Calculated properties

r2SCAN predicts that AgBS$_{2}$ (space group R3c, rhombohedral) has an energy of formation of -0.39 eV per atom.
r2SCAN predicts that Pt3Au2 (space group R-3m) has an energy of formation of 0.03 eV per atom.
r2SCAN predicts that Co$_{3}$Ni$_{3}$Cu (space group R3m, rhombohedral) has an energy of formation of 0.02 eV per atom.
r2SCAN predicts that SnHgS$_{2}$ (space group P$\bar{3}$m1, trigonal) has an energy of formation of -0.36 eV per atom.
MACE-MPA-0 (machine-learned potential) gives ZrNbIr$_{10}$ (space group C2/m, monoclinic) an energy of formation of -0.37 eV per atom.
MACE-MPA-0 (machine-learned potential) gives Mg$_{2}$FeGa$_{3}$ (space group P6$_{3}$/mmc, hexagonal) an energy of formation of -0.13 eV per atom.
optB88-vdW gives Ba$_{2}$Pd$_{6}$AlSb (space group R$\bar{3}$m, rhombohedral) (remark: doubtful: it includes the strain energy of another functional's geometry) an energy of formation of -0.57 eV per atom.
PBEsol predicts that NbNi (space group P4/mmm, tetragonal) has an energy of formation of -0.17 eV per atom. Measurements on Nb6.5Ni6.5 (alloy, R-3m) find a formation enthalpy of -293.8 kJ/mol (calorimetry).
PBEsol gives RuTlTeO$_{6}$ (space group P312, trigonal) an energy of formation of -0.95 eV per atom.
r2SCAN predicts that Ag$_{3}$Rh$_{3}$Co$_{6}$Al$_{4}$ (space group Cm, monoclinic) has an energy of formation of -0.16 eV per atom.
LDA predicts that CaMgPt$_{2}$Al (space group I$\bar{4}$m2, tetragonal) (remark: doubtful: it includes the strain energy of another functional's geometry) has an energy of formation of -0.89 eV per atom.
PBEsol predicts that La$_{8}$Pt$_{5}$AuPb$_{2}$ (space group Fmm2, orthorhombic) has an energy of formation of -0.88 eV per atom.